How well do first-principles methods describe C4H10N2O (P21/c)?

### Volume
| source | value | notes |
|---|---|---|
| r2SCAN+rVV10 | 7.58 Å³/atom | calculated |
| expt. | 8.20 Å³/atom | 150 K, diffraction |